Calculated properties

| Crystal | Symmetry | measured | Theory | Enthalpy of formation [eV/atom] |
|---|---|---|---|---|
| Zr$_3$In | P6$_3$/mmc | - | r²SCAN | -0.27 |
| Mg3CdS4 | P-43m | - | r²SCAN | -1.44 |
| dolomite-type barium titanium borate | - | - | r2SCANh | -3.08 |
| BaPb$_3$ | R$\bar{3}$m | formation enthalpy -176 kJ/mol | r²SCAN | -0.49 |
| BaLa$_5$Bi$_6$ | C2/m | - | r2SCAN+rVV10 | -1.23 |
| BaFe(PO$_4$)$_2$ | C2/m | - | r2SCAN+U | -2.47 |
| α-lanthanum metaborate | - | - | r²SCAN | -2.98 |
| Na$_2$LiTiF$_6$ | P2$_1$/c | - | r2SCAN+U | -3.34 |
| RbBS$_2$ | R$\bar{3}$c | - | r²SCAN | -1.03 |
| CdZnGe$_2$P$_4$ | I$\bar{4}$ | - | HSE | -0.21 |
| NaCuZrS$_3$ | Pnma | - | r²SCAN | -1.41 |
| Ni2SbTe | P-6m2 | - | r²SCAN | -0.20 |
| NaAg$_4$Ga$_2$ | I4/mmm | - | r²SCAN | -0.04 |
| rubidium stannate (Rb$_2$SnO$_3$) | Cmcm | - | HSEsol | -1.64 |
| MgCd$_4$Te$_5$ | I$\bar{4}$ | - | r2SCAN+rVV10 | -0.62 |
| Ti$_4$SiC$_2$ | P6$_3$/mmc | - | r²SCAN | -0.80 |
| LiAlTiO$_4$ | Imma | - | r2SCAN+U+rVV10 | -3.12 |
| Cd$_3$Zr$_2$O$_7$ | Cmc2$_1$ | - | r²SCAN | -2.45 |
| SrZn2Sn2 | P21/m | - | r²SCAN | -0.40 |
| Mo$_2$RuB$_2$ | Pnnm | - | r²SCAN | -0.41 |
| β-boron oxide | Cmc2$_1$ | B2O3 (phase not stated): formation enthalpy -1273 kJ/mol (298 K) | r²SCAN | -2.53 |
| Sc$_4$GeTe$_3$ | I4/mmm | - | r²SCAN | -1.23 |
| Fe$_5$Co$_2$ | R$\bar{3}$m | - | r²SCAN | -0.15 |
| samarium oxysulfide (Sm$_2$O$_2$S) | P$\bar{3}$m1 | formation enthalpy -1747 kJ/mol (powder, average of compiled experimental values) | r²SCAN | -3.45 |